DFT results

At the DFT-HSE06 level, In7Pb2 (space group P-31m) shows a frequency of the lowest Γ-point optical mode (negative values denote imaginary frequencies) of 27.73 cm-1. At the DFT-PBEsol level, Zr2AgAl (space group Pmm2) (on the lattice of Zr2AgIn) shows an avg. NN distance rNN of 2.968 Å and an avg. NN distance at the Al site (12 neighbors) of 3.053 Å. According to DFT-PBEsol, Ta2Nb4Mo5W (space group Cm) has an isotropic aggregate VP of 5.437 km s⁻¹, a transverse elastic wave velocity in the polycrystal of 2.647 km s⁻¹ and a ΘD (elastic) of 349.1 K. According to r2SCAN+D3(BJ), SbSeI (antimony selenoiodide) (space group C2/m) has a calculated band gap Eg of 1.02 eV. Experiment gives SbSeI (Pnma) a band gap of 1.66 eV. According to r2SCAN+D3(BJ)-ATM, MoCu2Al (space group P63/mmc) has a density of electronic states g(E) within roughly 0.2 eV on either side of the Fermi level of 0.549 states/eV per atom, a spin polarization near the Fermi level of 49.47 % and a max. atomic spin moment ms of 1.086 μ_B. According to MACE-MPA-0 (machine-learned potential), Mn2CoSn (space group F-43m) (+2% biaxial strain in the (111) plane) (remark: without LO-TO splitting) has a highest Γ-point phonon frequency of 203 cm-1. At the DFT-r2SCAN level, InTlBi2 (space group I-42d) shows an average volume per atom of 39.9 Å^3/atom. At the PET-OMAD-S (machine-learned potential) level, ordered SrSe0.25Te0.75 (space group Cmmm) shows an incompressibility of 38 GPa. At the CHGNet 0.3.0 (machine-learned potential) level, AgAlSe2 (silver aluminium selenide) (space group P3m1) (+1.5% uniaxial strain along [1-100], other dimensions held) (remark: doubtful: this method may have relaxed the cell to another structure than the given one; without LO-TO splitting) shows a highest Γ-point phonon frequency of 311 cm-1. According to OFR2, Nb6C3N (space group R3) (remark: doubtful: it includes the strain energy of another functional's geometry) has a ΔHf of -0.79 eV per atom. At the r2SCAN+rVV10 level, K2HgSnSe4 (space group I-42m) (+3% biaxial strain in the (001) plane, other dimensions held) shows an energy difference ΔE with respect to the unstrained lattice of 8.135 meV per atom and a mean biaxial stress (tension positive) of 1.475 GPa. At the PBEsol+DMFT level, ZrVW4 (space group F-43m) shows a largest lasting magnetic moment of any d shell in the paramagnetic regime of 0.359 μ_B, a largest instantaneous d-shell moment m_inst of 2.013 μ_B and a quasi-particle mass in units of the bare band mass of 1.141. At the PET-OMAD-S (machine-learned potential) level, ZrSiC2 (space group Cm) shows a frequency of the lowest Γ-point optical mode (negative values denote imaginary frequencies) of 109.8 cm-1. According to DFT-PBEsol, NaCdPO4 (sodium cadmium phosphate) (space group I-4) has an average volume per atom of 15.5 Å^3/atom. As measured, NaCdPO4 (Pna21) has a volume of 12.71 Å³/atom (diffraction). According to DFT-PBEsol, Pb7C3 (space group Imm2) has an average volume per atom of 25.5 Å^3/atom. At the DFT-HSE06 level, CsRb2K3TeS2Se3 (space group P1) shows a ΔHf of -1.01 eV per atom. At the DFT-PBEsol level, Ga4B3As7 (space group R3m) shows an elastic modulus C33 of 212.1 GPa, an elastic modulus C44 of 53.16 GPa, a Poisson's ratio νH in the Hill approximation of 0.228, a Vickers hardness (empirical model) of 8.784 GPa, an isotropic aggregate VP of 5.566 km s⁻¹ and a transverse elastic wave velocity in the polycrystal of 3.305 km s⁻¹. At the rev-vdW-DF2 level, CdMnSn (space group P4/nmm) (remark: not the ground state; doubtful: it includes the strain energy of another functional's geometry) shows a ΔHf of 0.16 eV per atom. At the SevenNet-l3i5 (machine-learned potential) level, La4SnGe3 (space group Cm) shows an average volume per atom of 28.5 Å^3/atom. At the DFT-PBEsol level, AgZn2AlSeS3 (space group Cm) shows a directionally averaged hole effective mass (harmonic mean) of 0.431 m0, a modulus of rigidity (Hill average) of 26.81 GPa, an E_VRH of 71.69 GPa, a maximum phonon frequency at Γ (simulation cell) of 433.6 cm-1, a ΔE_mix vs. I-42m AgZn2AlSe4 and I-42m AgZn2AlS4 of 4.230 meV per atom and a Poisson's ratio νH in the Hill approximation of 0.337. According to DFT-PBEsol, ordered Mg0.5Zn0.5O (space group P-4m2) has a calculated band gap Eg of 1.64 eV. In experiments on Mg0.5Zn0.5O (alloy), the band gap is 4.5 eV (film, metastable solid solution). According to r2SCAN+D3(BJ)-ATM, Li2CdI4 (space group P-42m) (+2.4% biaxial strain in the (001) plane, other dimensions held) has a frequency of the lowest Γ-point optical mode (negative values denote imaginary frequencies) of 40.20 cm-1, an orientationally averaged electronic relative permittivity εr,∞ of 3.418, a long-wavelength index of refraction (isotropic average) of 1.849 and an optical anisotropy Δn (ne − no) of 0.004. At the DFT-r2SCAN level, Ba2ZnSeO6 (space group Fm-3m) (-1.2% biaxial strain in the (001) plane) shows an average volume per atom of 12.6 Å^3/atom. According to GW (G0W0@r2SCAN), stibnite (Sb2S3) (space group Pnma) has a calculated band gap Eg of 1.71 eV. When Sb2S3 (Pnma) is measured, the band gap is 1.7 eV (orthorhombic, 300 K). According to DFT-PBEsol, SiC (silicon carbide) (space group P3m1) (-1.5% uniaxial strain along [11-20]) has an energy difference ΔE with respect to the unstrained lattice of 3.469 meV per atom and a uniaxial stress (+ tensile, − compressive) of -7.240 GPa. According to DFT-HSE06, CsAlS2 (space group C2/c) (+0.8% uniaxial strain along [010]) has a calculated band gap Eg of 4.41 eV. According to DFT-PBEsol, Ga7As6P (space group I-4m2) has a transverse elastic wave velocity in the polycrystal of 2.938 km s⁻¹ and a ΘD (elastic) of 344.8 K. According to DFT-r2SCAN, theta-Al2O3 (space group C2/m) (-0.5% uniaxial strain along [010]) has a static dielectric constant of 8.3. Experiment gives unstrained Al2O3 (α, corundum, R-3c) a static permittivity of 9.8. At the PET-MAD-S 1.6 (machine-learned potential) level, In2AlN3 (space group P3m1) (-3% biaxial strain in the (0001) plane) shows an energy difference ΔE with respect to the unstrained lattice of 26.47 meV per atom and a mean biaxial stress (tension positive) of -10.75 GPa. According to OFR2, WPt5 (space group P-62m) (+3% uniaxial strain along [1-100], other dimensions held) has a density of electronic states g(E) within roughly 0.2 eV on either side of the Fermi level of 1.096 states/eV per atom, an energy difference ΔE with respect to the unstrained lattice of 16.48 meV per atom and a uniaxial stress (+ tensile, − compressive) of 11.05 GPa. At the DFT-PBEsol level, ZrAuGe2 (space group P4/mmm) shows a density of electronic states g(E) within roughly 0.2 eV on either side of the Fermi level of 0.395 states/eV per atom, an elastic modulus C11 of 141.4 GPa, an elastic modulus C12 of 146.8 GPa, an elastic modulus C13 of 101.5 GPa, an elastic modulus C33 of 179.0 GPa and an elastic modulus C44 of 45.26 GPa. According to GW (G0W0@PBEsol), Rb3BAs2 (space group C2/c) (at 3 GPa) has a calculated band gap Eg of 2.78 eV.